tetragonal TaCo2Ni in P4/mmm, neutral point defect V_Co, supercell size: 32 atoms, reference: pure elements
functional: DFT (r2SCAN)
formation energy: 1.94 eV

tetragonal Au4InSnSb2 in I4/mmm, (100) face, 14.1 Å slab
functional: MS-B86bl
remark: doubtful: it includes the strain energy of another functional's geometry
surface energy: 0.39 J/m2

monoclinic Cr3Mn3O8 in C2/m, neutral point defect V_O (site 2 of 3), supercell size: 28 atoms, reference: pure elements
functional: DFT (r2SCAN)
remark: not the ground state
formation energy: 5.22 eV

triclinic Hg5BiTe6 in P1, dopants on mutually distant sites
functional: DFT (PBEsol)
remark: doubtful
interaction energy of the pair (negative for attraction): -0.553 eV

monoclinic Ti3Bi in C2/c
functional: hybrid DFT (HSE06)
density of states within about 0.4 eV of the Fermi level: 0.676 states/eV per atom

hexagonal CuSe2 in P63/mmc
functional: DFT (PBEsol)
volume: 20.1 Å³/atom
expt.: CuSe2 (Pnnm): volume = 19.43 Å³/atom (diffraction)

orthorhombic B4PAs2Sb in Pmm2, point defect Si_P, 1 out of 8
functional: PET-MAD-S 1.6 (machine-learned potential)
substitution energy: 0.96 eV

hexagonal BaFe2Al9 in P6/mmm, neutral point defect C_i, 24-atom host supercell
functional: DFT (PBEsol)
density of states within about 0.4 eV of the Fermi level: 0.383 states/eV per atom

SrCoTeO5 in C2/c
functional: hybrid DFT (HSE06)
volume: 13.7 Å³/atom

Ta2Te3, neutral point defect V_Ta (11-fold site) in a sheet, 30-atom host supercell
functional: r2SCAN+SOC
density of states within about 0.4 eV of the Fermi level: 0.372 states/eV per atom

HfTa2Mn3, (110)-cut slab, around 9 angstroms thick, outermost manganese swapped out for iron
functional: hybrid DFT (HSE06)
calculated band gap: 0.00 eV

CsIBr2 in R-3m, (10-10) surface, 3.7 Å film
functional: r2SCAN+D4+SOC
remark: doubtful: a label or description may not fit the structure that was computed
electron affinity: 3.72 eV

cubic KHgTlTe in F-43m
functional: PET-MAD-S 1.6 (machine-learned potential)
bulk modulus: 20 GPa

C14 HfFe2 in P63/mmc
functional: DFT (r2SCAN)
lattice constant a: 4.983 Å
lattice constant c: 8.103 Å
density: 11.06 g/cm³
mean distance to the nearest neighbour: 2.620 Å
shortest distance between two atoms: 2.476 Å
expt.: a = 4.978, c = 8.137 Å (MgZn2 type (C14))

La9AlSn2 in P4/mmm, Pb substituting for Sn, 1 in 4
functional: hybrid DFT (HSE06)
substitution energy: 0.30 eV

monoclinic Mo2As3 in P21/m, (100) face, 12.0 Å slab
functional: r2SCAN+rVV10
work function: 5.23 eV

B19 WIr, (001) face, 9.6 Å slab
functional: DFT (PBEsol)
surface energy: 2.90 J/m2

tetragonal Co2ZnGe in P4/mmm, (110) face, 10.0 Å slab
functional: hybrid DFT (HSE06)
calculated band gap: 0.00 eV

Ti2InN MAX phase, point defect Nb_In, 1 out of 8
functional: rev-vdW-DF2
remark: doubtful: it includes the strain energy of another functional's geometry
substitution energy: 0.84 eV

tetragonal CaFe2Si2 in I4/mmm, neutral point defect V_Fe, 25-atom host supercell
functional: HSEsol
density of states within about 0.4 eV of the Fermi level: 0.371 states/eV per atom
spin polarisation near the Fermi level: 4.75 %
net spin moment of the cell: 23.63 μB
largest spin moment on one atom: 2.939 μB

cubic Sc4Ir7Ge6 in Im-3m, point defect Ti_Sc, 1 out of 8
functional: r2SCAN+SOC
substitution energy: 1.23 eV

Mo3MnGa2C2 in P3m1, (11-20) surface, 4.5 Å film
functional: DFT (PBEsol)
density of states within about 0.2 eV of the Fermi level: 0.734 states/eV per atom
spin polarisation near the Fermi level: -12.38 %
largest spin moment on one atom: 2.527 μB

Sc4RhNi2 in R-3m
functional: DFT (r2SCAN)
formation energy: -0.57 eV/atom

orthorhombic Nb4B2SnSe in Amm2
functional: DFT (PBEsol)
calculated band gap: 0.00 eV